Computed values

DFT (PBE) predicts that antiperovskite Mn3PdN in Pm-3m (spins alternating (111) planes) (remark: doubtful) has a V/N of 11.9 Å³ per atom. In experiments on Mn3PdN (Pm-3m), the volume is 12.60 Å³/atom (diffraction).

DFT (PBEsol) gives Hf2TaC3 in I4/mmm an electronic DOS in a window of about ±0.2 eV centered on the Fermi energy of 0.219 states/eV per atom.

DFT-LDA gives Cs2NaSbCl6 double perovskite a calculated minimum direct energy gap of 3.103 eV.

MACE-MPA-0 (machine-learned potential) gives tetragonal SrAl2PbO6 in #123 a C44 of 68.16 GPa, a Poisson's ratio (Voigt–Reuss–Hill average) of 0.300, a longitudinal wave speed c_L in a polycrystal of 5.651 km s⁻¹, a S-wave velocity of the polycrystalline material of 3.018 km s⁻¹ and a Debye temperature (elastic) of 446.8 K.

DFT (PBE) predicts that monoclinic ordered Mg0.25Zn0.75Sn0.5Si0.5N2 in #5 (under uniaxial strain of -1.2% in the [100] direction) has a unit-cell parameter a of 6.523 Å, a b of 9.030 Å, a lattice parameter c of 6.597 Å, a density ρ of 5.351 g/cc, an average nearest-neighbour interatomic distance of 1.881 Å and a shortest Sn–neighbor distance in the first coordination shell of 2.069 Å.

GW (G₀W₀@PBE) predicts that Cd2HgZnS4 in P3m1 (+1.6% biaxial strain in the (0001) plane) has a calculated minimum direct energy gap of 1.205 eV.

rigid-ion Morse (force field) predicts that rhombohedral ordered Mg0.2Zn0.8O in #166 has a C44 of 106.1 GPa, a Poisson's ratio (Voigt–Reuss–Hill average) of 0.251, a longitudinal wave speed c_L in a polycrystal of 7.089 km s⁻¹, a S-wave velocity of the polycrystalline material of 4.086 km s⁻¹ and a Debye temperature (elastic) of 646.0 K.

DFT-LDA gives rhombohedral KMnSe2 in #160 (remark: not the ground state) a calculated E_g of 0.00 eV.

DFT (PBEsol) predicts that tetragonal TaNb4VN6 in #123 has a net spin moment of 0.06 Bohr magnetons per atom.

SevenNet-l3i5 (machine-learned potential) gives monoclinic CoPtNi2Si4 in #6 a formation enthalpy of -0.57 eV per atom.

DFT-LDA predicts that tetragonal Ba2PbTi3O9 in #123 (remark: doubtful) has a hole effective mass (harmonic mean over directions) of 1.545 m₀.

SevenNet-l3i5 (machine-learned potential) predicts that rhombohedral ordered Al0.5In0.5GaO3 in #146 (remark: without LO-TO splitting) has a highest phonon wavenumber at q = 0 (without LO–TO splitting) of 653 cm⁻¹.

DFT (PBEsol) gives tetragonal Fe2CoCu in #139 a density ρ of 8.804 g/cc, an average nearest-neighbour interatomic distance of 2.459 Å, a unit-cell parameter a of 7.137 Å and a lattice parameter c of 6.936 Å.

rev-vdW-DF2 predicts that orthorhombic Cr2PBr2I in #25 (ferromagnetically ordered) has a V/N of 24.4 Å³ per atom.

r2SCAN meta-GGA predicts that monoclinic ordered Ga0.5In0.5Sb in #12 has a V/N of 25.4 Å³ per atom.

DFT (PBEsol) gives Ca3TaO4 in Pm-3m (on the lattice of Ca3VO4) a Poisson's ratio (Voigt–Reuss–Hill average) of 0.254, a longitudinal wave speed c_L in a polycrystal of 6.520 km s⁻¹, a S-wave velocity of the polycrystalline material of 3.746 km s⁻¹ and a Debye temperature (elastic) of 535.3 K.